Computed values

1. Hf5O9S (Pca21): HSE06 computed band gap 3.27 eV
2. Ni9Si (Cmmm, No. 65), (131) face: r2SCAN surface energy 2.27 J/m²
3. diamond cubic Si: r2SCAN formation energy 0.00 eV per atom
4. white P (P-1): r²SCAN+rVV10 volume 25.9 Å³ per atom [measured: volume 26.47 Å³/atom (158 K, diffraction)]